DFT (PBE) predicts that In$_{3}$B$_{2}$As$_{2}$Sb$_{3}$ [R3m, #160] has a volume per atom of 27 Å3/atom.
DFT-LDA predicts that ordered In$_{0.25}$Al$_{0.5}$Ga$_{0.25}$As$_{0.75}$Sb$_{0.25}$ [P1, #1] (P1 order with 54% unlike pairs) (remark: doubtful: it includes the strain energy of another functional's geometry) has a heat of formation of -0.3 eV atom⁻¹.
WC gives ordered Ga$_{0.75}$Al$_{0.25}$P$_{0.75}$As$_{0.25}$ [Cm, #8] a computed energy band gap of 1.4 eV.
r2SCAN meta-GGA gives cubic Rb2LiSbI6 [Fm-3m] a computed minimum direct band gap of 2.434 eV.
HSE06 hybrid DFT predicts that Li$_{2}$BiNbO$_{6}$ [R-3, #148] has a computed minimum direct band gap of 3.112 eV.
DFT (PBEsol) gives barium chloride [Pnma, #62] a cell parameter a of 7.761 angstrom, a length of lattice vector b of 4.675 angstrom, a c of 9.331 angstrom, a theoretical density of 4.085 g/cm³, a mean NN distance of 3.079 angstrom and a shortest Cl–neighbor distance in the first coordination shell of 3.030 angstrom. Experimentally, BaCl2 (Pnma) has a = 7.878, b = 4.731, c = 9.415 Å (diffraction, on the paper's own axes) and a density of 3.9 g/cm³ (given as relative density).
PET-OMat-S (machine-learned potential) gives rock-salt gallium(III) nitride [Fm-3m, #225] (at 10 GPa) a Hill-averaged shear modulus G$_{H}$ of 155.0 GPa, a Young's modulus (Voigt–Reuss–Hill average) of 384.1 GPa and a relative enthalpy ΔH vs. the P63/mmc polymorph of 133.0 meV atom⁻¹. In the lab, GaN (P63mc) at ambient pressure shows a Young's modulus of 308 GPa (single crystal). In the lab, GaN (hexagonal, P63mc) at ambient pressure shows a shear modulus of 121 GPa (Voigt average of measured single-crystal stiffnesses).
TPSS gives Zr$_{2}$Ti$_{2}$CN$_{3}$ [R-3m, #166] (-0.75% biaxial strain in the (0001) plane) a computed energy band gap of 0.0 eV.
DFT (PBE) gives 4H-silicon carbide (-0.75% biaxial strain in the (0001) plane) a static dielectric constant of 10. Experiment gives unstrained SiC (4H, P63mc) a static permittivity of 10.
DFT (PBEsol) gives wurtzite zinc(II) selenide a Hill-averaged shear modulus G$_{H}$ of 28.15 GPa, a Young's modulus (Voigt–Reuss–Hill average) of 73.88 GPa, a stiffness matrix element C11 of 105.4 GPa, a stiffness matrix element C12 of 50.48 GPa and a stiffness matrix element C13 of 38.56 GPa. In the lab, ZnSe (F-43m) shows a shear modulus of 29.1 GPa and a Young's modulus of 70.3 GPa (polycrystal, CVD material).
DFT (PBEsol) gives MgCuZnO3 [P3m1] a heat of formation of -1.5 eV atom⁻¹.
DFT (PBEsol) predicts that WNbCo$_{4}$ [F-43m, #216] (remark: doubtful) has a net magnetization of 0.1 Bohr magnetons per atom.